DFT results

According to LDA, Sr2HfLaO6 in Fm-3m has a density of electronic states g(E) within roughly 0.2 eV on either side of the Fermi level of 0.596 states/eV per atom.
According to PBEsol, BaSrHf2O6 in Cmmm (+1.5% uniaxial strain along [100], other dimensions held) has an average distance from each atom to its closest neighbor of 2.221 Å, a shortest bond length from Ba to its first coordination sphere of 2.801 Å and a maximum first-shell Ba–neighbour separation r_max of 3.115 Å.
At the PBEsol level, lanthanum tantalate (LaTaO4) in P2/c shows a calculated minimum direct energy gap of 4.151 eV.
At the r²SCAN level, ordered Cd0.5Zn0.5S in P3m1 (P3m1 order with 12% unlike pairs) shows an atomic volume of 22.4 Å3/atom.
At the PBEsol level, Sn4Ge3Si5 in Cm (+3% biaxial strain in the (100) plane) shows an atomic volume of 27.4 Å3/atom.
According to LDA, SnGeN2 in P-6m2 (on the lattice of ZnGeN2) has a calculated electronic band gap of 0.00 eV.
As measured, HfS1.2Se0.8 (alloy, CdI2-type layered hexagonal, P-3m1) has a band gap of 1.66 eV (300 K, optical absorption). At the optB88-vdW level, ordered HfS1.2Se0.8 in P-3m1 (P-3m1 order with 40% unlike pairs) shows a calculated electronic band gap of 0.51 eV.
When unstrained AlN (hexagonal, P63mc) is measured, the band gap is 5.9 eV (293 K). At the HSE06 level, rock-salt aluminum nitride (-0.8% biaxial strain in the (111) plane) shows a calculated electronic band gap of 6.30 eV.